First-principles data

At the r2SCAN+rVV10 level, monoclinic ordered TaTe₀.₅Se₁.₅ (Pm, #6) shows an average volume per atom of 23.6 Å^3/atom. At the HSE level, TaBO4 (Pmmn) shows an average volume per atom of 11.6 Å^3/atom. When TaBO4 (I41/amd) is measured, the volume is 8.82 Å³/atom (diffraction). According to GGA-PBE, orthorhombic Y₃Mg₂Al₉ (Immm, #71) has an average volume per atom of 20.4 Å^3/atom. According to r²SCAN, tetragonal ordered Rb₀.₅K₀.₅CuF₃ (P4/m, #83) has an average volume per atom of 13.7 Å^3/atom. According to r²SCAN, ThAuAl (F-43m) has an average volume per atom of 25.8 Å^3/atom. According to r²SCAN, half-Heusler LiBeAs has an average volume per atom of 14.3 Å^3/atom. When LiBeAs (P4/nmm) is measured, the volume is 14.57 Å³/atom (diffraction). According to r²SCAN, cubic Rb₂MgBeF₆ (Fm3̄m, #225) has an average volume per atom of 12.0 Å^3/atom. At the r²SCAN level, W2BeB2 (Immm) shows an average volume per atom of 9.8 Å^3/atom. At the r2SCAN+U level, monoclinic BeCr₂F₇ (C2/c, #15) shows an average volume per atom of 16.9 Å^3/atom. According to r2SCAN+U, monoclinic manganese(II) metavanadate (MnV₂O₆) (C2, #5) has an average volume per atom of 23.3 Å^3/atom. Measurements on MnV2O6 (C2/m) find a volume of 11.39 Å³/atom (diffraction). According to r²SCAN, tetragonal Ni₃Zn (I4/mmm, #139) has an average volume per atom of 11.0 Å^3/atom. According to r2SCAN+U, rhombohedral Ac₂CuFeO₆ (R3̄, #148) has an average volume per atom of 12.3 Å^3/atom. According to r²SCAN, InSiI5 (P21/m) has an average volume per atom of 44.2 Å^3/atom. According to r²SCAN, cubic PtSbTe (P2₁3, #198) has an average volume per atom of 24.0 Å^3/atom. At the r²SCAN level, Cs2VO2(AsO4) (P21/m) shows an average volume per atom of 19.4 Å^3/atom. According to r2SCAN+rVV10, monoclinic TlAuS₃ (C2/c, #15) has an average volume per atom of 24.7 Å^3/atom. At the GGA-PBE level, rhombohedral VReF₆ (R3̄, #148) shows an average volume per atom of 15.1 Å^3/atom. According to r2SCAN+rVV10, trigonal Be₈O₂N₃F₃ (P3̄m1, #164) has an average volume per atom of 7.3 Å^3/atom. At the r2SCAN+D4 level, C5H6S2Cl2 (P21/m) shows an average volume per atom of 12.7 Å^3/atom. At the r²SCAN level, monoclinic RbMo₃O₆S₂ (C2/m, #12) shows an average volume per atom of 23.0 Å^3/atom. According to r²SCAN, antifluorite dirubidium sulfide has an average volume per atom of 39.1 Å^3/atom. When it is measured, the volume is 37.31 Å³/atom (diffraction). According to r2SCAN+rVV10, trigonal K₄Li₃As₇Te₇O₄₂ (P3, #143) has an average volume per atom of 13.8 Å^3/atom. At the r2SCAN+rVV10 level, monoclinic silicon monoarsenide shows an average volume per atom of 22.9 Å^3/atom. At the r2SCAN+U level, AgVF6 (P42/mcm) shows an average volume per atom of 13.1 Å^3/atom.